Computed values

Q: What does DFT-PBEsol give for AgAl₂CuTe₄ (No. 121) (remark: without LO-TO splitting)?
A: The highest optical phonon frequency at Γ is 336 cm^-1.

Q: What does DFT-r2SCAN give for CdPtSn2O6 (Cmmm) (remark: without LO-TO splitting)?
A: The highest optical phonon frequency at Γ is 727 cm^-1.

Q: What does DFT-r2SCAN give for Sn5Pb4Si (R3m) (remark: without LO-TO splitting)?
A: The highest optical phonon frequency at Γ is 312 cm^-1.

Q: What does MACE-MPA-0 (machine-learned potential) give for AuNi₂Zn₃ (No. 123) (remark: doubtful: it relaxed to a cell whose proportions differ from the given one's by over 8%; without LO-TO splitting)?
A: The highest optical phonon frequency at Γ is 205 cm^-1.

Task: estimate the SevenNet-0 (machine-learned potential) result for Mn3Si (Pm-3m) (on the lattice of Mn3Ge) (remark: without LO-TO splitting).
Answer: highest optical phonon frequency at Γ 258 cm^-1

Task: estimate the PET-MAD-S 1.6 (machine-learned potential) result for cubic perovskite calcium titanium trioxide (remark: without LO-TO splitting).
Answer: highest optical phonon frequency at Γ 585 cm^-1

Q: What does PET-MAD-S 1.6 (machine-learned potential) give for Ge3S2Se (Immm) (remark: without LO-TO splitting)?
A: The highest optical phonon frequency at Γ is 191 cm^-1.

Q: What does MACE-MPA-0 (machine-learned potential) give for NaBiS2 (R-3m) (on the lattice of NaDyS2) (remark: without LO-TO splitting)?
A: The highest optical phonon frequency at Γ is 262 cm^-1.

Q: What does DFT (LDA) give for LaO₂Y (No. 166) (remark: without LO-TO splitting)?
A: The highest optical phonon frequency at Γ is 590 cm^-1.

Q: What does DFT-r2SCAN give for Au₂NiZn (No. 47) (remark: without LO-TO splitting)?
A: The highest optical phonon frequency at Γ is 200 cm^-1.

Task: estimate the PET-OMat-S (machine-learned potential) result for Cd3Zn2Te5 (I-4m2) (remark: without LO-TO splitting).
Answer: highest optical phonon frequency at Γ 176 cm^-1

Task: estimate the HSE06+D3(BJ) result for BiIn₂S₂Sb (No. 8) (-3% uniaxial strain along [010], other dimensions held) (remark: without LO-TO splitting).
Answer: highest optical phonon frequency at Γ 288 cm^-1

When unstrained MgV2O6 (C2/m) is measured, the highest zone-centre phonon is 925 cm⁻¹ (powder, Raman).
Task: estimate the DFT-PBEsol result for MgV₂O₆ (magnesium metavanadate) (No. 12) (+0.8% biaxial strain in the (001) plane) (remark: doubtful: this method may have relaxed the cell to another structure than the given one; without LO-TO splitting).
Answer: highest optical phonon frequency at Γ 1001 cm^-1

Q: What does PET-MAD-S 1.6 (machine-learned potential) give for B₂InNb₂ (No. 65) (remark: without LO-TO splitting)?
A: The highest optical phonon frequency at Γ is 911 cm^-1.

Q: What does DFT (LDA) give for O1-nickel(IV) oxide (No. 164) (+3.6% shear strain between [1-100] and [0001]) (remark: doubtful: it relaxed to a cell whose proportions differ from the given one's by over 8%; without LO-TO splitting)?
A: The highest optical phonon frequency at Γ is 659 cm^-1.

Experimentally, unstrained CuWO4 (P-1) has a highest zone-centre phonon of 905.9 cm⁻¹ (single crystal, Raman scattering).
Task: estimate the DFT-PBEsol result for monoclinic wolframite-type CuWO4 (P2/c) (+2% biaxial strain in the (010) plane) (remark: not the ground state; without LO-TO splitting).
Answer: highest optical phonon frequency at Γ 875 cm^-1

Q: What does DFT-PBEsol give for N₅W₃Zr₂ (No. 187) (remark: without LO-TO splitting)?
A: The highest optical phonon frequency at Γ is 611 cm^-1.

Q: What does DFT-HSE06 give for K₂Mg₂SnTe₄ (No. 12) (on the lattice of Tl2SnMg2Te4) (remark: without LO-TO splitting)?
A: The highest optical phonon frequency at Γ is 301 cm^-1.

Task: estimate the DFT-PBEsol result for BaCaIn2Al2Te8 (P422) (-1% biaxial strain in the (001) plane) (remark: without LO-TO splitting).
Answer: highest optical phonon frequency at Γ 316 cm^-1

Q: What does DFT (LDA) give for chalcopyrite zinc tin diarsenide (remark: without LO-TO splitting)?
A: The highest optical phonon frequency at Γ is 252 cm^-1.

Task: estimate the PET-OMAD-S (machine-learned potential) result for Al₂As₄Ba₂Sr (No. 12) (remark: without LO-TO splitting).
Answer: highest optical phonon frequency at Γ 356 cm^-1

Task: estimate the DFT-PBEsol result for BiCdInMg (No. 47) (-2.4% uniaxial strain along [001]) (remark: without LO-TO splitting).
Answer: highest optical phonon frequency at Γ 172 cm^-1

Q: What does DFT-r2SCAN give for Y6Zn3AlGa2 (Immm) (+3.6% uniaxial strain along [001], other dimensions held) (remark: without LO-TO splitting)?
A: The highest optical phonon frequency at Γ is 257 cm^-1.

Task: estimate the SevenNet-0 (machine-learned potential) result for Ti3MoC4 (R-3m) (remark: without LO-TO splitting).
Answer: highest optical phonon frequency at Γ 666 cm^-1